Simulation summary

crystal & space group & functional & volume per atom [Å3/atom] & lab value \\
\hline
Ga$_3$Ta & Imm2, #44 & r²SCAN & 16.2 & Ga3Ta (I4/mmm): volume = 16.05 Å³/atom (diffraction) \\